Simulation summary

GGA-PBEsol gives tungsten triselenide (P4/mbm) a cell volume per atom of 35.3 Å³ per atom.
SevenNet-0 (machine-learned potential) predicts that HgZnSeTe (P3m1) has a cell volume per atom of 30.1 Å³ per atom.
r²SCAN predicts that Li2BaCrO4 (I-42m) (spins parallel) has a cell volume per atom of 13.0 Å³ per atom.
r²SCAN predicts that intermetallic NbMoCo (Cm) (pressurized to 7.5 GPa) has a cell volume per atom of 14.2 Å³ per atom.
SevenNet-l3i5 (machine-learned potential) gives TiCoGe (Pnma) a cell volume per atom of 13.8 Å³ per atom.
rev-vdW-DF2 predicts that ZrTe2 (R-3m) has a cell volume per atom of 31.1 Å³ per atom.
optPBE-vdW gives Zr2Ir3CuSi4 (P-4m2) (+3% biaxial strain in the (001) plane) a cell volume per atom of 16.3 Å³ per atom.
r²SCAN predicts that Ga$_{8}$As$_{7}$Sb (I-42m) has a cell volume per atom of 23.5 Å³ per atom.
PET-MAD-S 1.6 (machine-learned potential) predicts that CdIn$_{4}$Sb$_{4}$Se (R3m) has a cell volume per atom of 33.9 Å³ per atom.
SevenNet-0+D3(BJ) (machine-learned potential) gives HfZr3S3Se5 (Cm) a cell volume per atom of 23.4 Å³ per atom.
GGA-PBEsol gives SnGe (tin germanide) (Amm2) (-1.5% axial strain in the [100] direction) a cell volume per atom of 22.5 Å³ per atom.
MACE-MPA-0 (machine-learned potential) gives intermetallic MnFeCo$_{3}$Pd$_{3}$ (P4mm) a cell volume per atom of 13.3 Å³ per atom.
MS0 predicts that NiAl5 (P-3m1) has a cell volume per atom of 14.9 Å³ per atom.
Measurements on unstrained C7H7ClO4 (P-1) find a volume of 10.36 Å³/atom (120 K, diffraction). r2SCAN+D3(BJ) predicts that C$_{7}$H$_{7}$ClO$_{4}$ (P-1) ((010) plane strained biaxially by +4.5%) has a cell volume per atom of 10.5 Å³ per atom.
r²SCAN gives V$_{3}$InN (vanadium indium nitride) (Cmcm) a cell volume per atom of 13.5 Å³ per atom.
GGA-PBEsol predicts that intermetallic TiMn$_{2}$Ga (Fm-3m) (remark: doubtful) has a cell volume per atom of 12.6 Å³ per atom.
GGA-PBEsol predicts that In$_{2}$TeSe (Ima2) has a cell volume per atom of 28.6 Å³ per atom.
HSE06+D3 predicts that C$_{2}$F$_{6}$Se (P2$_{1}$/m) (pressurized to 1.5 GPa) (remark: doubtful: two programs disagree under rev-vdW-DF2) has a cell volume per atom of 13.4 Å³ per atom.
GGA-PBEsol gives Hg3BeS4 (Amm2) a cell volume per atom of 22.3 Å³ per atom.
PET-MAD-S 1.6 (machine-learned potential) predicts that Pb$_{3}$BeS$_{4}$ (lead beryllium sulfide) (P4/mmm) has a cell volume per atom of 25.2 Å³ per atom.
GGA-PBEsol predicts that intermetallic YZnIn$_{2}$ (P4/nmm) has a cell volume per atom of 22.2 Å³ per atom.
PET-OMAD-S (machine-learned potential) predicts that MgSn$_{2}$O$_{3}$ (magnesium tin oxide) (P3m1) has a cell volume per atom of 19.1 Å³ per atom.
GGA-PBEsol gives Rb$_{4}$SnPb$_{3}$Br$_{12}$ (rubidium tin lead bromide) (I4/m) a cell volume per atom of 37.6 Å³ per atom.
PET-OMat-S (machine-learned potential) predicts that CdZnTe$_{2}$ (cadmium zinc telluride) (Pna2$_{1}$) (-3.6% axial strain in the [001] direction) has a cell volume per atom of 32.2 Å³ per atom.